{"formula": "Co3 Fe2 Ni2 Pt7", "sg": "P4mm", "xc": "DFT (PBEsol)", "cell volume per atom [Å³/atom]": 13.0}
{"formula": "Al3 As2 Sb1", "sg": "P3m1", "case": "[1-100] axis strained uniaxially by -1.5%", "xc": "DFT (PBEsol)", "cell volume per atom [Å³/atom]": 24.8}
{"formula": "CuAu-ordered GaAlN2", "sg": "P-4m2", "xc": "DFT (PBE)", "cell volume per atom [Å³/atom]": 11.2}
{"formula": "LaScO3", "sg": "P2/m", "xc": "rev-vdW-DF2", "cell volume per atom [Å³/atom]": 14.0, "experiment": "LaScO3 (Pnma): volume = 13.31 Å³/atom (diffraction)"}
{"formula": "Ba1 Ca1 I1 P1", "sg": "Pmm2", "xc": "DFT (r2SCAN)", "cell volume per atom [Å³/atom]": 46.0}
{"formula": "C1 Ge4 Si5", "sg": "R3m", "case": "+1% (0001) biaxial strain", "xc": "SevenNet-0 (machine-learned potential)", "cell volume per atom [Å³/atom]": 19.7}
{"formula": "Ba2 Hf1 Te4", "sg": "I4/mmm", "xc": "RPBE", "cell volume per atom [Å³/atom]": 39.8}
{"formula": "wurtzite ZnS", "xc": "DFT-LDA", "cell volume per atom [Å³/atom]": 18.5, "experiment": "volume = 19.81 Å³/atom (diffraction)"}
{"formula": "Al1 Ga1 In2 O6", "sg": "Cm", "xc": "PBE+D3(BJ)", "cell volume per atom [Å³/atom]": 11.6}
{"formula": "Pt1 Si1 W1", "sg": "Cmcm", "xc": "DFT (PBE)", "cell volume per atom [Å³/atom]": 15.1}
{"formula": "B2 CoAl", "sg": "Pm-3m", "xc": "r2SCAN+rVV10", "cell volume per atom [Å³/atom]": 11.2}
{"formula": "Ge5 Si2 Sn3", "sg": "R3m", "xc": "DFT (r2SCAN)", "cell volume per atom [Å³/atom]": 25.8}
{"formula": "C6 Mo3 Ta1 W2", "sg": "P3m1", "xc": "DFT (r2SCAN)", "cell volume per atom [Å³/atom]": 10.6}
{"formula": "simple cubic Sn", "xc": "PET-MAD-S 1.6 (machine-learned potential)", "cell volume per atom [Å³/atom]": 28.6, "experiment": "Sn (I41/amd): volume = 27.05 Å³/atom (diffraction)"}
{"formula": "Au1 Sb3", "sg": "I4/mmm", "xc": "DFT (PBEsol)", "cell volume per atom [Å³/atom]": 24.0, "experiment": "Au1 Sb3 (Im-3m): volume = 28.09 Å³/atom (diffraction)"}
{"formula": "Hf2 O9 Sr3 Zr1", "sg": "P4/mmm", "case": "+3% (001) biaxial strain", "xc": "SevenNet-l3i5 (machine-learned potential)", "cell volume per atom [Å³/atom]": 15.1}
{"formula": "PtPdSi2", "sg": "Pmn21", "case": "+1.6% uniaxial strain along [100]", "xc": "PET-MAD-S 1.6 (machine-learned potential)", "cell volume per atom [Å³/atom]": 15.0}
{"formula": "Au3Cu4", "sg": "Imm2", "case": "+2% biaxial strain in the (001) plane", "xc": "EAM (force field)", "remark": "doubtful: it relaxed to a cell whose proportions differ from the given one's by over 8%", "cell volume per atom [Å³/atom]": 13.9}
{"formula": "C5 Nb1 Ta4", "sg": "P-6m2", "xc": "DFT (r2SCAN)", "cell volume per atom [Å³/atom]": 11.5}
{"formula": "C3 Ge1 Si3 Sn1", "sg": "P3m1", "case": "+1.5% (0001) biaxial strain", "xc": "GFN1-xTB (tight binding)", "cell volume per atom [Å³/atom]": 14.6}
{"formula": "Si1 Sn1", "sg": "P3m1", "xc": "GFN1-xTB (tight binding)", "cell volume per atom [Å³/atom]": 27.2}
{"formula": "Hf2Ta5N7", "sg": "C2/m", "xc": "DFT (r2SCAN)", "cell volume per atom [Å³/atom]": 10.9}
{"formula": "Cu1 O6 Zn5", "sg": "P3m1", "xc": "MACE-MPA-0 (machine-learned potential)", "cell volume per atom [Å³/atom]": 12.3}
{"formula": "In7P4As3", "sg": "Cm", "case": "+1.2% biaxial strain in the (001) plane", "xc": "PBEsol+D3(BJ)", "cell volume per atom [Å³/atom]": 26.6}